First-principles data

Co1 Cu2 Ni3 [P4mm, #99] was studied in r2SCAN, where its net magnetization equals 0.63 μ_B/atom. The N$_{\mathrm{C}}$ defect (site 1 of 8) in C4 Nb1 Si3 [Pm, #6] (1 in 16) was studied in LDA, where its electronic DOS in a window of about ±0.4 eV centered on the Fermi energy equals 0.246 states/eV per atom. Within LDA, a (001) film of MnSi2 (about 15 Å thick, with Ge for the outermost Si) is found to have a net magnetization of 0.11 μ_B/atom. Within r²SCAN+D3(BJ), the (010) surface of CdSnZnO3 [P21/m] (4.4 Å film) is found to have a CBM depth below vacuum of 4.04 eV. The neutral Se$_{\mathrm{i}}$ defect in Se1 Te1 Tl1 Y1 [P$\bar{6}$m2, #187] (32-atom cell, from the pure elements) was studied in HSE06, where its formation energy E$_{f}$ equals 0.52 eV. Within HSE06+BSE, an ultrathin sheet of Br1 F6 Hg1 P1 [P1, #1] (1 layer) is found to have a lowest direct exciton binding energy of 2.223 eV and a photon energy of the first optically allowed exciton resonance of 1.786 eV. CsRbBi2O5 [P1] was studied in PBEsol+D3(BJ) (remark: doubtful), where its average electron effective mass equals 1.44 m_0. Experiment gives Ga1 Se1 (P-6m2) a band gap of 2.0 eV (300 K). Ga1 Se1 [P$\bar{6}$m2, #187] was studied in TASK, where its calculated widest band gap in the vicinity of the Fermi level equals 2.234 eV and its calculated E$_{LUMO}$ − E$_{HOMO}$ equals 2.234 eV. The Hf$_{\mathrm{Sc}}$ defect (site 1 of 3) in Mn1 S6 Sc3 [R3, #146] (1 in 9) was studied in r²SCAN+rVV10, where its spin polarization ratio near the Fermi energy equals 98.39 %, its total spin moment per cell equals 13 Bohr magnetons and its largest atomic spin magnetic moment equals 4.301 Bohr magnetons. A neutral Na vacancy in CsNa2H2F [Immm] (30-atom cell, from the pure elements) was studied in WC (remark: doubtful: it includes the strain energy of another functional's geometry), where its formation energy E$_{f}$ equals 2.81 eV. Al3 Ir2 Mn1(101) surface [P4/mmm, #123] (11.2 Å film) was studied in HSE12, where its net magnetization equals 0.60 μ_B/atom. Within HSE06, a neutral N interstitial in Y3GeC [Cmcm] (30-atom cell, from the pure elements) (remark: doubtful: it includes the strain energy of another functional's geometry) is found to have a formation energy E$_{f}$ of -2.30 eV. Within PBEsol, a neutral Zn-on-Y antisite (site 3 of 3) in Y5IrZn4 [P4/mmm] (40-atom cell, from the pure elements) is found to have a formation energy E$_{f}$ of 1.42 eV. Within SevenNet-0 (machine-learned potential), the Hg$_{\mathrm{Al}}$ defect in Al2 Be1 N4 Si1 [I$\bar{4}$2m, #121] (1 in 16) is found to have an energy of substitution of 6.71 eV. Within HSE06, the Ge$_{\mathrm{Ga}}$ defect (site 1 of 3) in Au1 Ga4 Ir3 Sr2 [C222, #21] (1 in 12) is found to have an electronic DOS in a window of about ±0.4 eV centered on the Fermi energy of 0.379 states/eV per atom. W substituting for Cr in VCr2Mn3 [P4/mmm] (1 in 8) was studied in HISS, where its electronic DOS in a window of about ±0.4 eV centered on the Fermi energy equals 0.692 states/eV per atom. Mg1 O4 Te1 [F$\bar{4}$3m, #216] was studied in PBEsol+D3, where its calculated energy gap equals 2.83 eV. The Al$_{\mathrm{Zn}}$ defect (site 1 of 2) in La1 Mg8 Zn4 [I4/mmm, #139] (1 in 16) was studied in OFR2 (remark: doubtful), where its electronic DOS in a window of about ±0.4 eV centered on the Fermi energy equals 0.329 states/eV per atom. Within MACE-MPA-0+D3(BJ) (machine-learned potential), AgSeSTaO7 [Ama2] is found to have a V/N of 14.4 Å^3/atom. Within HSE06, the (010) surface of Ta2W2C3Si [C2/m] (6.1 Å film) is found to have a calculated energy gap of 0.00 eV. Within r²SCAN+rVV10, Mg2 O8 P2 Sr1(10$\bar{1}$1) surface [P$\bar{3}$, #147] (11.8 Å film) is found to have an ionization potential of 6.68 eV. The Pb$_{\mathrm{Si}}$ defect in Ir3 Si1 [I4/mcm, #140] (1 in 8) was studied in LDA, where its electronic DOS in a window of about ±0.4 eV centered on the Fermi energy equals 0.629 states/eV per atom. YNi2SiP [I4mm] was studied in HSEsol, where its calculated energy gap equals 0.00 eV. When Ga1 Mg2 (P-62c) is measured, the formation enthalpy is -27.2 kJ/mol (derived from measured fusion and liquid mixing enthalpies, fusion and mixing calorimetry). Within HSE06, Ga1 Mg2 [P6$_{3}$/mmc, #194] (remark: doubtful: it includes the strain energy of another functional's geometry) is found to have an E$_{f}$ of -0.04 eV per atom. Within PBEsol, the neutral Vac$_{\mathrm{Si}}$ defect in Ca2 Ge1 Ir2 Si1 [P4mm, #99] (24-atom cell) is found to have an electronic DOS in a window of about ±0.4 eV centered on the Fermi energy of 0.523 states/eV per atom. Within r²SCAN+rVV10, the neutral Li$_{\mathrm{i}}$ defect in B2 Mn1 O6 Ti1 [R$\bar{3}$, #148] (40-atom cell, from the pure elements) (remark: doubtful: the run may have ended in a false, metastable or unconverged electronic or spin state) is found to have a formation energy E$_{f}$ of 0.19 eV. Co1 Nb8(100) surface [I4/mmm, #139] (14.4 Å film) was studied in HISS, where its net magnetization equals 0.17 μ_B/atom. Ag1 Co1 Cu1(001) surface [C2/m, #12] (13.5 Å film) was studied in HSE06 (remark: doubtful: the cells may be in different spin or electronic states, so their differences needn't come from the stated change), where its net magnetization equals 0.65 μ_B/atom. The Ba$_{\mathrm{Sr}}$ defect in Cu1 Ga1 Ni1 Sr1 [R3m, #160] (1 in 8) was studied in HSE12, where its electronic DOS in a window of about ±0.4 eV centered on the Fermi energy equals 0.377 states/eV per atom. The neutral Vac$_{\mathrm{N}}$ defect (next to 3 In and 3 Y) in In2 N6 Sc3 Y1 [P$\bar{3}$m1, #164] (36-atom cell) was studied in r²SCAN+rVV10 (remark: doubtful: the moment doesn't fit the electron count, so bands are partly filled on this k-mesh), where its total spin moment per cell equals 0.625 Bohr magnetons and its largest atomic spin magnetic moment equals 0.048 Bohr magnetons. B4 Ti3 [Immm, #71] was studied in r2SCAN, where its V/N equals 9.7 Å^3/atom. Ca1 Pd1 Pt2 Sr3 [R3m, #160] was studied in SOGGA11, where its E$_{f}$ equals -0.48 eV per atom.